At the LAK level, FeNi2 (space group Cmmm) (remark: doubtful: it includes the strain energy of another functional's geometry) shows a formation energy from the elements of -0.1 eV per atom.

At the DFT-LDA level, CrNbN2 (space group P4/mmm) (no spin) shows a theoretical bandgap of 0.0 eV.

At the DFT (PBE) level, Li2SrTa2O7 (space group I4/mmm) (ε_biax = -1.2% in the (001) plane) shows a strain perpendicular to the (001) plane of 1.475 %.

According to revPBE, AuBiSSe (space group R3m) (at 3 gigapascals) has an electron effective mass of 0.23 m_e.

According to DFT (PBEsol), LiNbO3-type ZnGeO3 has a formation energy from the elements of -1.5 eV per atom.

According to PBE+D3(BJ), ordered GaTe0.5Se0.5 (space group P3m1) (ε_biax = +1.6% in the (0001) plane) has a strain energy Es of 3.479 meV/atom and an average in-plane stress (tensile positive) of 1.354 GPa.

At the MACE-MPA-0 (machine-learned potential) level, NbWVSi6 (space group Fmm2) shows a polycrystalline shear modulus in the Voigt-Reuss-Hill approximation of 144.4 GPa and a VRH Young's modulus of 356.9 GPa.

At the DFT (PBE) level, LaAu3SiAl (space group P2/m) (-3% strain applied along the [100] axis) shows a density of states within about 0.2 eV of the Fermi energy of 0.380 states/eV per atom, a strain energy Es of 6.457 meV/atom and a tension-positive uniaxial stress of -3.502 GPa.

According to revPBE, Co3PdSi8 (space group Pmmm) (remark: doubtful: it includes the strain energy of another functional's geometry) has a formation energy from the elements of -0.3 eV per atom.

According to PET-OMat-S (machine-learned potential), LiCoOS (space group R3m) (at 8 GPa) has an atomic volume of 10 Å^3/atom.

According to DFT (PBE), ScGaAl2O6 (space group R3) has a polycrystalline shear modulus in the Voigt-Reuss-Hill approximation of 97.57 GPa, a VRH Young's modulus of 251.4 GPa, a single-crystal elastic constant C11 of 363.5 GPa, a single-crystal elastic constant C12 of 155.1 GPa and a single-crystal elastic constant C13 of 107.2 GPa.

At the DFT (PBE) level, In5NP2As2 (space group R3m) shows a formation energy from the elements of 0.0 eV per atom.

According to DFT (r2SCAN), delta-WN (space group P-6m2) (+3% biaxial strain in the (0001) plane) has an atomic volume of 11 Å^3/atom. Experimentally, unstrained WN (P-6m2) has a volume of 10.23 Å³/atom (diffraction).

At the DFT (PBE) level, α-AgSbS2 (space group C2/c) shows a formation energy from the elements of -0.2 eV per atom. As measured, AgSbS2 (phase not stated) has a formation enthalpy of -0.267 eV/atom (298 K, EMF).

At the PET-OMAD-S (machine-learned potential) level, Sb4Ga3P5As2 (space group R3m) shows an atomic volume of 27 Å^3/atom.

According to DFT (PBE), CsKPb2I6 (space group P4/mmm) has an atomic volume of 53 Å^3/atom.